Computed values

| crystal | space group | system | functional | remark | result | measured |
|---|---|---|---|---|---|---|
| SeSr4Te3 | Cmmm | - | r²SCAN | - | calculated Eg (direct) 2.170 eV | - |
| smithsonite (ZnCO3) | R-3c | at 3 GPa | r²SCAN | - | calculated Eg (direct) 5.373 eV | - |
| CsI2 | C2/m | - | HSE06 | - | calculated Eg (direct) 2.657 eV | - |
| TlSe-type GaInTe2 | - | biaxial ε∥ = +1%, (110) plane | HSE06 | - | calculated Eg (direct) 0.263 eV; strain energy Es 0.919 meV/atom; average in-plane stress (tensile positive) 0.532 GPa | - |
| BiInS3 | Cmc21 | - | DD-r2SCANH | - | calculated Eg (direct) 2.698 eV | BiInS3 (Pnma): band gap 1.3 eV (film, 500 nm, optical absorption) |
| Al3PSb2 | P3m1 | at 3 GPa | r²SCAN | - | calculated Eg (direct) 0.812 eV | - |
| BrHISc | P63mc | lattice parameters set to YHBrI values | rVV10 | - | calculated Eg (direct) 2.097 eV | - |
| CrP2 | P63/mmc | - | r2SCAN0 | - | calculated Eg (direct) 1.628 eV | - |
| BiF3 | Cmcm | - | GW (G0W0@HSE06) | - | calculated Eg (direct) 7.658 eV | - |
| InSe2Tl | R3m | - | PBEsol | doubtful: the gap is so narrow that the bands may be crossed or inverted | calculated Eg (direct) 0.471 eV | InSe2Tl (TlSe type, I4/mcm): smallest direct gap 1.36 eV (single crystal, forbidden direct transition fit, optical absorption) |
| cubic AsB | F-43m | under +1.8% shear between [110] and [001] | HSE06 | - | calculated Eg (direct) 3.892 eV | unstrained AsB (F-43m): smallest direct gap 4.12 eV (298 K, ellipsometry) |
| Hf2TiSe6 | R-3 | - | HSE06+D3(BJ) | - | calculated Eg (direct) 1.270 eV | - |
| Ga2Al4P3Bi3 | P-4m2 | on the lattice of Ga2Al4P3Sb3 | HSE06 | - | calculated Eg (direct) 0.658 eV | - |
| Ba2CaS4Sr | P2/m | uniaxial ε_[100] = +2.25%, ε⊥ = 0 | sX-LDA | - | calculated Eg (direct) 2.612 eV; strain energy Es 3.548 meV/atom; tension-positive uniaxial stress 1.887 GPa | - |
| BBiCa3O3 | P63/mmc | lattice parameters set to Ca3BSbO3 values | RS-DDH | - | calculated Eg (direct) 3.013 eV | - |
| FrCs3I4 | Cmmm | - | PBEsol | - | calculated Eg (direct) 3.803 eV | - |
| Cl6HgPdTl2 | C2/m | - | B3PW91 | - | calculated Eg (direct) 3.244 eV | - |
| N | C2/c | external pressure of 8 GPa | HSE06+D3(BJ) | - | calculated Eg (direct) 8.875 eV | N2 (Pa-3): optical gap 8.5 eV (film, 6 K, VUV absorption) |
| O2S | P212121 | external pressure of 4 GPa | rVV10 | - | calculated Eg (direct) 2.472 eV | - |
| AlInRaTe4 | I222 | uniaxial strain ∥ [100]: +1.2% | HSEsol | - | calculated Eg (direct) 2.172 eV | - |
| NaOTl | R-3m | - | LDA | - | calculated Eg (direct) 1.426 eV | - |
| AsCa2CsRbSb | P4mm | - | QSGW | - | calculated Eg (direct) 2.732 eV | - |
| BrF4I3Rb4 | Amm2 | uniaxial strain ∥ [001]: +1.5% | HSE06 | - | calculated Eg (direct) 2.736 eV | - |
| Rb2CaMgAs2 | P-4m2 | - | LAK | - | calculated Eg (direct) 1.809 eV | - |
| YCd2SbO6 | R3 | on the lattice of YCd2AsO6 | HSE06 | - | calculated Eg (direct) 4.011 eV | - |
| S2SeZn3 | P31m | - | r2SCAN0 | - | calculated Eg (direct) 4.022 eV | - |
| AlAuZr | F-43m | biaxial ε∥ = +1%, (001) plane | HSE12 | - | calculated Eg (direct) 0.933 eV | - |
| Cl6Pb2Sn | R-3m | - | vdW-DF3-opt1 | - | calculated Eg (direct) 2.586 eV | - |
| BaCaSe2 | P63/mmc | - | HISS | - | calculated Eg (direct) 3.736 eV | - |
| As3In5P2 | I-4m2 | - | HSE06 | - | calculated Eg (direct) 0.724 eV; harmonic average of the effective mass of holes over crystal directions 0.109 m_e | As3In5P2 (alloy, F-43m): band gap 0.79 eV (film, 77 K, photoluminescence) |
| AlAsB2P2 | I-4m2 | biaxial ε∥ = +1%, (001) plane | HSEsol | - | calculated Eg (direct) 1.384 eV | - |
| Bi2S2Te | C2/m | -1.5% uniaxial strain along [100] | N12 | - | calculated Eg (direct) 1.138 eV | - |